Calculated properties

Task: estimate the optB88-vdW result for 3C-SiC (F-43m).
Answer: average electron effective mass 0.30 mₑ
Experiment gives SiC (F-43m) an electron mass of 0.31 m_e (zincblende).

Q: What does DFT-PBE give for C1 Li2 N2 (I4/mmm) (+2% strain along the [001] axis, no transverse cell relaxation)?
A: The average electron effective mass is 0.75 mₑ.

Task: estimate the r2SCAN+D3(BJ) result for C1 Ge1 (R3̄m) (+3% [11̄00] uniaxial strain) (remark: doubtful).
Answer: average electron effective mass 0.35 mₑ

Task: estimate the WC result for B3 ZnO.
Answer: average electron effective mass 0.12 mₑ
When ZnO (P63mc) is measured, the electron mass is 0.25 m_e (bare mass, polaron effect removed, cyclotron resonance).

Q: What does DFT-PBEsol give for the thallium yttrium telluride TlYTe₂ (R3̄m) (in the unit cell of KYTe₂)?
A: The average electron effective mass is 0.53 mₑ.

Task: estimate the DFT-PBEsol result for cubic Cs₂AgSbCl₆.
Answer: average electron effective mass 0.35 mₑ

Q: What does GLLB-SC give for K2PdC2 (P-3m1)?
A: The average electron effective mass is 0.47 mₑ.

Q: What does PBE+U give for Cu3LaAl2O6 (C2/m)?
A: The average electron effective mass is 0.54 mₑ.

Task: estimate the PBEsol+U result for the yttrium indium copper oxide Y₂InCu₃O₆ (C2/m).
Answer: average electron effective mass 0.67 mₑ

Q: What does DFT-r2SCAN give for GaScN2 (R3m) (on the lattice of GaAlN2)?
A: The average electron effective mass is 0.28 mₑ.

Task: estimate the DFT-PBEsol result for GaAl2P3 (I-4m2) (+1.6% uniaxial strain along [001], other dimensions held).
Answer: average electron effective mass 0.34 mₑ

Task: estimate the DFT-PBEsol result for hexagonal ZnS (-2% (112̄0) biaxial strain).
Answer: average electron effective mass 0.18 mₑ
In experiments on unstrained ZnS (P63mc), the electron mass is 0.28 m_e (experimental value quoted from Madelung's 1992 compilation).